Calculated properties

crystal, symmetry, case, measured, method, remark, result
HfTiN2, P4/mmm, "(110) surface, 8.7 Å film", -, DFT-LDA, -, E_vac − EF 2.7 eV
NbMoS2Se2, P-6m2, "neutral vacant Mo site (VMo), supercell of 24 atoms", -, LAK, -, DOS within ~0.4 eV of EF 0.656 states/eV per atom
hexagonal GaS, -, "2D slab, 3 layers thick", -, r2SCAN meta-GGA, -, electron affinity (EA) 3.9 eV
BaSi, Cmcm, -, "formation enthalpy = -100.2 kJ/mol (powder, Knudsen effusion vapour pressures)", PBE+D3, doubtful: it includes the strain energy of another functional's geometry, ΔEf -0.5 eV atom⁻¹
CdSnP2, R3m, -, CdSnP2 (I-42d): formation enthalpy = -89.8 kJ/mol, DFT (PBE), doubtful: it includes the strain energy of another functional's geometry, ΔEf 0.0 eV atom⁻¹
orthorhombic perovskite SrZrO3(100) slab, Pnma, 5.8 Å thick layer, -, optB88-vdW, -, IP 5.0 eV
SnZnSe2, R3m, "2D slab, 1 layer thick", -, revPBE+D3(BJ), doubtful, electron affinity (EA) 3.8 eV
BaSrTiPbO6, Cm, -, -, revPBE, -, ΔEf -2.2 eV atom⁻¹
ordered Ta0.5Nb0.5C(11-20) slab, P-6m2, 4.5 Å thick layer, -, r2SCAN meta-GGA, doubtful: it includes the strain energy of another functional's geometry, surface energy γ 2.7 J/m²
Li2MnO2, P-3m1, "(0001) surface, 5.2 Å film", -, DFT (PBEsol), -, surface energy γ 0.5 J/m²
Cd3ZnSeS3, Pmm2, "As atom occupying a S lattice site (AsS) (next to 3 Cd and 1 Zn), sublattice concentration 1/12", -, PET-MAD-S 1.6 (machine-learned potential), -, substitution energy 2.2 eV
ordered Zr0.5Ti0.5O2(010) slab, P21/m, 5.8 Å thick layer, -, AM05, -, electron affinity (EA) 3.3 eV
ordered W0.5Mo0.5C(11-20) slab, P-6m2, 4.3 Å thick layer, -, PET-MAD-S 1.6 (machine-learned potential), -, surface energy γ 3.8 J/m²
Ge3Sn, Pmn21, -, -, DFT (PBEsol), -, calculated band-gap energy 0.0 eV
Hg3AsSe3SI, P63mc, -, -, PBE+D3(BJ), -, cell volume per atom 28 A^3/atom
HgGeSb2, R3m, -, -, r2SCAN meta-GGA, -, DOS within ~0.4 eV of EF 0.321 states/eV per atom